First-principles data

TM run on Cd4N2BrI (No. 166) finished: mean atomic volume = 19.5 A^3/atom
LC-ωPBE run on GaBNAs (No. 187), (0001)-plane biaxial strain: -2% finished: calculated smallest direct gap = 4.257 eV
PET-OMAD-S (machine-learned potential) run on C2Si3Ge5 (No. 160) (remark: without LO-TO splitting) finished: maximum zone-center phonon frequency (no LO-TO splitting) = 639 1/cm
DFT-PBEsol run on ScZn2SbS5O (No. 1) finished: formation energy per atom = -0.91 eV atom⁻¹
HISS run on Sc2NbGaC (No. 123) finished: bulk modulus K = 143 GPa
DFT-r2SCAN run on HfTe4 (No. 124) finished: formation energy per atom = -0.58 eV atom⁻¹
BEEF-vdW run on Be2GeSiAs4 (No. 82) finished: me* = 0.31 m_e
DFT-r2SCAN run on YSc3GaN5 (R3m) (remark: without LO-TO splitting) finished: maximum zone-center phonon frequency (no LO-TO splitting) = 658 1/cm
DFT-PBEsol run on Ti2Pt2PbSi (No. 160) (remark: doubtful) finished: εs = 26.8
r²SCAN+SOC run on Cd2SnSiSb4 (No. 121) finished: electronic DOS in a window of about ±0.2 eV centered on the Fermi energy = 0.089 states/eV per atom
DFT-r2SCAN run on CdSn4Se5 (No. 87) (remark: doubtful: the cell's symmetry or starting geometry may have kept it from a lower structure) finished: formation energy per atom = -0.45 eV atom⁻¹
DFT-PBEsol run on Ge3Sn5 (No. 160) finished: electronic DOS in a window of about ±0.2 eV centered on the Fermi energy = 0.159 states/eV per atom
DFT-r2SCAN run on Na2SnCd2Te4 (No. 12) (remark: doubtful) finished: orientationally averaged effective hole mass (harmonic average) = 0.470 m_e
sX-LDA run on beta-cristobalite SiO2 (I-42d), -2% uniaxial strain along [110] finished: calculated smallest direct gap = 7.450 eV [lab value: unstrained SiO2 (P42/mnm): optical gap = 8.75 eV (single crystal, 290 K, optical absorption threshold)]
SevenNet-0 (machine-learned potential) run on LuSnSbO6 (No. 149) (remark: without LO-TO splitting) finished: maximum zone-center phonon frequency (no LO-TO splitting) = 627 1/cm
DFT-r2SCAN run on SrZn2P (No. 119) finished: crystallographic density Dx = 4.753 g/cc, mean nearest-neighbour (NN) spacing = 2.617 Å, unit-cell parameter a = 4.245 Å, unit-cell parameter c = 9.672 Å, average nearest-neighbor distance at the 2-coordinate Zn site = 2.418 Å